Computed values

HSE06 run on Sr₅PbTe₆ (P3̄1m, no. 162) finished: mean electron effective mass = 0.81 m_e
HSE06 run on Mg₂Ru₂Sn, (100) film, approximately 10 Å thick, indexed in the ordered unit cell, with Zn on the outermost Mg sites (remark: doubtful: the cells may be in different spin or electronic states, so their differences needn't come from the stated change) finished: net magnetic moment = 0.3 μB/atom
r2SCAN run on MnRhTe (F4̄3m, no. 216) finished: density of states within about 0.2 eV of the Fermi level = 0.390 states/eV per atom, mean Fermi velocity = 5.949 10⁵ m/s, spin polarisation near the Fermi level = 67.39 %, largest spin moment on one atom = 4.006 μB
LDA run on (1 0 1) Ba₃Y₂O₆ surface (I4/mmm, no. 139), film thickness 12.8 Å finished: electron affinity = 1.1 eV
LDA run on (0 0 1) ZrCoGe surface (P4/nmm, no. 129), film thickness 12.8 Å finished: density of states within about 0.2 eV of the Fermi level = 0.868 states/eV per atom
PBEsol+D3(BJ) run on CuAlSeTe (Cc) finished: hole mass (harmonic mean over directions) = 0.295 m_e
HSE06 run on YScB₄ (P6/mmm, no. 191), neutral C interstitial (Cᵢ), supercell size: 24 atoms, reference: pure elements (remark: doubtful: it includes the strain energy of another functional's geometry) finished: formation energy = 2.5 eV
PBEsol run on ilmenite NiTiO3 (R-3), Sn substituting for Ni, 25% Sn (remark: not the ground state) finished: net spin moment of the cell = 6 μB, largest spin moment on one atom = 1.520 μB
TM run on BSe (boron monoselenide), sheet finished: ionization energy = 5.8 eV
PET-OMAD-S (machine-learned potential) run on Ge3Si6C (Imm2), neutral Ge vacancy (site 3 of 3), 50-atom cell, from the pure elements finished: formation energy = 2.0 eV
N12-SX run on Si (silicon) (P2₁/m, no. 11), (0 1 0)-oriented surface, H-terminated 9.6 Å slab finished: calculated smallest direct gap = 2.487 eV; vs experiment: bulk Si (Fd-3m): smallest direct gap = 3.4 eV (298 K, at Γ)
HSE12s run on Sb₂SeTe₂ (P2₁/m, no. 11) finished: calculated band gap = 0.4 eV; vs experiment: Sb2SeTe2 (alloy, R-3m): band gap = 0.42 eV (98 K, FTIR)
BLYP run on Y₂AuZn₅ (P2₁/m, no. 11), neutral Y antisite on the Au site (Y_Au), 32-atom supercell finished: density of states within about 0.4 eV of the Fermi level = 0.572 states/eV per atom
HSE06 run on Sr-åkermanite (Sr2MgSi2O7) (P-421m), Ca substituting for Mg, 1 in 4 finished: calculated widest gap near the Fermi level = 6.178 eV, calculated gap between filled and empty levels = 6.178 eV; vs experiment: undoped Sr2MgSi2O7 (P-421m): optical gap = 7.0 eV (roughly, between 10 K and room temperature, from the excitation spectra of Eu²⁺)
r2SCAN run on (1 0 1) Zr₄AuAs surface (P4/mcc, no. 124), film thickness 4.2 Å finished: density of states within about 0.2 eV of the Fermi level = 1.053 states/eV per atom
r2SCAN run on Sc₂V₂Ge₂N (I4/mmm, no. 139), substitutional Sn on the Ge site (Sn_Ge), 1-in-10 replacement (remark: doubtful: the cells may differ in a second way, such as a distortion that only some of them made, so their differences needn't come from the stated change) finished: density of states within about 0.4 eV of the Fermi level = 0.592 states/eV per atom